LDA predicts that TaWSi (space group P-62m) (remark: doubtful: it includes the strain energy of another functional's geometry) has a ΔEf of -0.45 eV atom⁻¹. SCAN+rVV10 predicts that Hf3Te8Ti (space group C2/m) (remark: doubtful: it includes the strain energy of another functional's geometry) has a ΔEf of -0.82 eV atom⁻¹. r2SCAN+SOC gives SrCuSi (space group P63/mmc) a ΔEf of -0.39 eV atom⁻¹. PET-OMat-S (machine-learned potential) predicts that Al3B2Sb5 (space group I-4m2) has a ΔEf of 0.20 eV atom⁻¹. rev-vdW-DF2 gives CLiNO (space group Cmcm) a ΔEf of -1.07 eV atom⁻¹. LDA predicts that MgNi2 (space group Fd-3m) has a ΔEf of -0.22 eV atom⁻¹. In the lab, MgNi2 (P63/mmc) shows a formation enthalpy of -55.3 kJ/mol (by calorimetry). vdW-DF-cx predicts that LaY2O4 (space group Cmcm) (remark: doubtful: it includes the strain energy of another functional's geometry) has a ΔEf of -3.57 eV atom⁻¹. PET-MAD-S 1.6 (machine-learned potential) gives S3SeSn2Sr2 (space group I4/mmm) a ΔEf of -1.45 eV atom⁻¹.